Calculated properties

When Al3 La1 Pd2 (space group P6/mmm) is calculated with r²SCAN, the calculated band gap is 0.0 eV. When Al3 La1 Pd2 (P6/mmm) is measured, the band gap is 0 eV (a metal, no gap).

When Mg3 Rh4 Ta1 (space group Pmmm) is calculated with r²SCAN, the shear modulus is 74 GPa and the Young's modulus is 189 GPa.